First-principles data

| formula | symmetry | system | method | remark | result | experiment |
|---|---|---|---|---|---|---|
| CrMn2O6Tl | P21/c, no. 14 | - | PBE+U | - | magnetic moment 1.10 Bohr magnetons per atom | - |
| ordered W0.75Mo0.25O3 | P4, no. 75 | (001) biaxial strain, ε = -1% | PET-OMAD-S (machine-learned potential) | without LO-TO splitting | highest optical phonon frequency at Γ 1044 1/cm | - |
| wurtzite beryllium selenide | - | - | PBEsol+D3 | - | transverse sound velocity vt of the polycrystalline aggregate 3.476 km s⁻¹; Debye temperature from elastic constants 449.0 K | - |
| ordered Sc0.75In0.25N | C2/m, no. 12 | - | GGA-PBEsol | - | average electron effective mass 0.48 m_0 | - |
| tungsten disilicide | P6/mmm, no. 191 | - | GGA-PBE | doubtful: it includes the strain energy of another functional's geometry | enthalpy of formation 0.36 eV atom⁻¹ | WSi2 (I4/mmm): formation enthalpy -91.8 kJ/mol |
| ordered Al0.5In0.5N | P4/nmm, no. 129 | - | AM05 | - | calculated electronic band gap 1.45 eV | Al0.5In0.5N (alloy, wurtzite, P63mc): optical gap 2.56 eV (film, sputtered on sapphire, degenerate n-type 10^20-10^21 cm-3, Burstein-Moss shifted) |
| α-aluminum fluoride | R-3c, no. 167 | +0.75% shear, axes [1-100] and [11-20] | PET-MAD-S 1.6 (machine-learned potential) | - | E_strained − E_unstrained 0.153 meV atom⁻¹; shear stress σs 0.605 GPa | - |
| KLaPt2Sb2 | Pmm2, no. 25 | (001) biaxial strain, ε = -1.5% | GGA-PBE | - | electronic DOS in a window of about ±0.2 eV centered on the Fermi energy 0.558 states/eV per atom; E_strained − E_unstrained 3.123 meV atom⁻¹; direction-averaged in-plane stress σip (positive for tension) -1.227 GPa | - |
| C15 Co2Ti | - | - | r²SCAN | doubtful: it includes the strain energy of another functional's geometry | enthalpy of formation -0.25 eV atom⁻¹ | - |
| SnPtS2Se2 | Pm | - | GGA-PBEsol | - | calculated electronic band gap 0.21 eV | - |
| wurtzite boron phosphide | - | - | PW91 | - | V/N 11.8 Å³ per atom | BP (F-43m): volume 11.68 Å³/atom (diffraction) |
| VSi3 | Pm-3n | - | GGA-PBEsol | doubtful | spin polarization P close to the Fermi level -54.55 % | - |
| BaSr2Ti3O9 | P-3m1 | +0.5% biaxial strain in the (0001) plane | GGA-PBEsol | - | V/N 12.2 Å³ per atom | - |
| tetragonal zirconium dihydride | - | - | GGA-PBEsol | - | in-plane ρ0 × λ (⊥ c) 20.27 10⁻¹⁶ Ω m²; ρ0λ along c 18.23 10⁻¹⁶ Ω m² | - |
| Ta3VO10 | Pm | - | PBEsol+U | - | V/N 13.2 Å³ per atom | - |
| Rh2Y | Fd-3m, no. 227 | (001) biaxial strain, ε = -0.75% | rev-vdW-DF2 | doubtful: the k-mesh, or the interpolation on it, may be too coarse | electronic DOS in a window of about ±0.2 eV centered on the Fermi energy 0.543 states/eV per atom | - |
| Au2Bi4LaY | P4mm, no. 99 | uniaxial strain ∥ [100]: -1% | PET-OMat-S (machine-learned potential) | - | E_strained − E_unstrained 0.381 meV atom⁻¹; applied uniaxial stress (σ > 0 for tension) -0.464 GPa | - |
| Al4As2PSb | Pm, no. 6 | (001) biaxial strain, ε = -3% | HSE06@PBE | - | calculated electronic band gap 0.83 eV | - |
| Sb2O5 | P21/c | - | GGA-PBEsol | - | V/N 11.5 Å³ per atom | Sb2O5 (C2/c): volume 11.37 Å³/atom (diffraction) |
| CuGaPCl | Pmm2 | - | PBE+D3(BJ) | - | crystal density 4.044 g/cm^3; mean nearest-neighbor separation 2.349 Å; unit-cell parameter a 3.894 Å; b 4.038 Å; lattice parameter c 5.214 Å; average distance from the Ga site to its 8 nearest neighbors 2.647 Å | - |
| rock-salt SnSe | Fm-3m | - | GGA-PBEsol | without LO-TO splitting | highest optical phonon frequency at Γ 40 1/cm | - |
| NiZn | R-3m, no. 166 | C2/m starting geometry | GGA-PBE | - | V/N 12.2 Å³ per atom | NiZn (Pm-3m): volume 12.30 Å³/atom (diffraction) |
| strontium magnesium tungstate | I4/m, no. 87 | (001) biaxial strain, ε = -1% | GGA-PBEsol | - | E_strained − E_unstrained 2.130 meV atom⁻¹; direction-averaged in-plane stress σip (positive for tension) -2.560 GPa | - |
| AlGaMgS4 | - | sheet | PET-OMAD-S (machine-learned potential) | - | enthalpy of formation -0.89 eV atom⁻¹ | - |
| InBPSb | Pmm2 | - | LDA | - | enthalpy of formation 0.17 eV atom⁻¹ | - |
| TiSiC2 | P63mc | - | GGA-PBEsol | - | enthalpy of formation -0.11 eV atom⁻¹ | - |
| D019 SnV3 | P63/mmc, no. 194 | - | LDA | doubtful: it includes the strain energy of another functional's geometry | enthalpy of formation -0.04 eV atom⁻¹ | SnV3 (cubic, Pm-3n): formation enthalpy -66.9 kJ/mol (298 K) |
| ordered Hf0.5Zr0.5O2 | P-4m2, no. 115 | (001) biaxial strain, ε = +1% | SevenNet-0+D3(BJ) (machine-learned potential) | - | E_strained − E_unstrained 3.719 meV atom⁻¹; direction-averaged in-plane stress σip (positive for tension) 5.279 GPa | - |
| hcp Zn | P63/mmc | +2.25% biaxial strain in the (11-20) plane | GGA-PBEsol | - | unit-cell parameter a 2.648 Å; lattice parameter c 4.879 Å; crystal density 7.446 g/cm^3; mean nearest-neighbor separation 2.587 Å; shortest center-to-vertex distance in the Zn coordination polyhedron 2.587 Å; largest Zn–ligand distance in the first coordination shell 2.894 Å | unstrained Zn (hcp, P63/mmc): density 7.14 g/cm³ (293 K); unstrained Zn (hexagonal, P63/mmc): a = 2.665, c = 4.946 Å |
| CaCNi3 | Pm-3m | - | GGA-PBE | - | enthalpy of formation -0.04 eV atom⁻¹ | - |
| hexagonal gadolinium oxide | - | (0001) biaxial strain, ε = -0.5% | LDA (VWN) | - | largest atomic spin magnetic moment 6.874 μ_B | - |
| HfZrNi6 | P-6m2 | - | GGA-PBEsol | - | unit-cell parameter a 5.218 Å; lattice parameter c 4.242 Å; crystal density 10.32 g/cm^3; mean nearest-neighbor separation 2.490 Å | - |